First-principles data

Sc2Co5NiB4 (space group Cmmm) was studied in MACE-MPA-0 (machine-learned potential), where its shear modulus (Hill average) equals 130.4 GPa, its Young's modulus (Hill average) equals 326.6 GPa, its highest zone-centre vibration of the computed cell equals 747.2 cm⁻¹, its Poisson's ratio (Hill average) equals 0.253, its longitudinal speed of sound in a polycrystal equals 7.721 km/s and its transverse speed of sound in a polycrystal equals 4.443 km/s.
SrPdP (space group I41md) (-1.5% uniaxial strain along [100]) was studied in HSE06 (remark: without LO-TO splitting), where its top optical phonon equals 301 cm-1.
Within PET-OMat-S (machine-learned potential), Mo2GaC MAX phase (space group P63/mmc) (under uniaxial strain of -2% in the [1-100] direction) (remark: without LO-TO splitting) is found to have a top optical phonon of 604 cm-1.
Within mBEEF, Ti3Ge (space group Pm-3m) is found to have an energy of formation of -0.40 eV/atom.
Within r2SCAN, CsRb3H4Se4 (space group P1) is found to have a lattice constant a of 7.252 Å, a lattice constant b of 7.253 Å, a lattice constant c of 7.785 Å, a density of 3.193 g/cm³, a mean distance to the nearest neighbour of 2.035 Å and a shortest distance from Rb to its first shell of neighbours of 3.086 Å.
distrontium silicate (Sr2SiO4) (space group I4/mmm) was studied in PBEsol, where its bulk modulus equals 139 GPa.
Within PBEsol, Ca5Mg3Si4 (space group P-43m) is found to have an energy of formation of -0.36 eV/atom.
Within PBEsol, Y2C3N6 (space group C2/m) is found to have a volume of 12.5 Å³/atom.
wurtzite zinc monoxide (space group P63mc) (under uniaxial strain of +1% in the [1-100] direction) was studied in PBEsol (remark: without LO-TO splitting), where its top optical phonon equals 527 cm-1. In the lab, ZnO (P63mc) shows a highest zone-centre phonon of 552 cm⁻¹ (the silent B1 mode, at 10 K, by inelastic neutron scattering, on a single crystal).
PtPdNi2Si2 (space group P4mm) was studied in OFR2, where its density of states within about 0.2 eV of the Fermi level equals 0.154 states/eV per atom.
NiAu3 (space group P4/mmm) was studied in HSE06 (remark: without LO-TO splitting), where its top optical phonon equals 209 cm-1.
Ti2P2TeSe (space group Imm2) was studied in r2SCAN, where its lowest optical phonon at the zone centre (negative if imaginary) equals 127.1 cm⁻¹.
CoBiS (space group Pmn21) was studied in mBEEF, where its calculated band gap equals 0.00 eV.
MnZnSi (space group P4/nmm) was studied in r2SCAN (remark: not the ground state), where its density of states within about 0.2 eV of the Fermi level equals 0.462 states/eV per atom, its spin polarisation near the Fermi level equals -38.38 % and its largest spin moment on one atom equals 2.414 μB.
Within HISS, Cd2HgZnTe4 (space group Pm) is found to have a calculated band gap of 1.53 eV.
Within PBEsol, DyMn2O6 (space group P-31m) is found to have a net moment of 0.00 μB/atom.
Within HISS, La2TiNbGe2 (space group P-4m2) (-1% biaxial strain in the (001) plane) is found to have a lowest optical phonon at the zone centre (negative if imaginary) of 84.99 cm⁻¹.
Within PBEsol, AcHgO6I (space group P312) (ε_biax = -3% in the (0001) plane) is found to have an energy relative to the unstrained cell of 18.12 meV/atom and a mean in-plane stress, positive in tension of -6.244 GPa.
Within r2SCAN, PbSn5Te6 (space group C2/m) (remark: doubtful: the gap is so narrow that the bands may be inverted) is found to have a hole mass (harmonic mean over directions) of 0.038 m_e.
SrLa2AlC (space group P4/mmm) was studied in optB86b-vdW, where its volume equals 28.2 Å³/atom.
copper aluminium ditelluride (CuAlTe2) (space group R3m) (under uniaxial strain of +4.5% in the [1-100] direction) was studied in r2SCAN, where its lowest optical phonon at the zone centre (negative if imaginary) equals 42.11 cm⁻¹.
Within PBEsol+DMFT, titanium disulphide (TiS2) (space group P21/c) is found to have a calculated band gap of 0.52 eV. When TiS2 (CdI2 type, P-3m1) is measured, the band gap is 0.3 eV (single crystal).
Within HSE06, AlSb3S2Se4 (space group Cm) is found to have a lowest optical phonon at the zone centre (negative if imaginary) of -62.70 cm⁻¹.
Within PBEsol, La4Ti3O12 (space group R-3) (ε_biax = +2.25% in the (0001) plane) is found to have a calculated smallest direct gap of 2.801 eV. When unstrained La4Ti3O12 (R-3) is measured, the band gap is 3.9 eV (powder, diffuse reflectance).